Calculated properties

* CuSbPCl (space group P3m1, no. 156), -2.25% (0001) biaxial strain, out-of-plane dimension fixed: LDA computed E_g 0.23 eV
* ilmenite-type calcium stannate, [0001] axis strained uniaxially by -0.5%: PBEsol static relative permittivity 10.7; vs experimental value: unstrained CaSnO3 (Pnma): static permittivity = 14 (ceramic)
* cubic calcium titanate: PBEsol average volume per atom 11.4 Å3/atom; vs experimental value: CaTiO3 (Pnma): volume = 11.18 Å³/atom (diffraction)
* In4SeS3 (space group P3m1): PBE+D3(BJ) lowest zone-center optical phonon frequency (negative if imaginary) 22.22 cm-1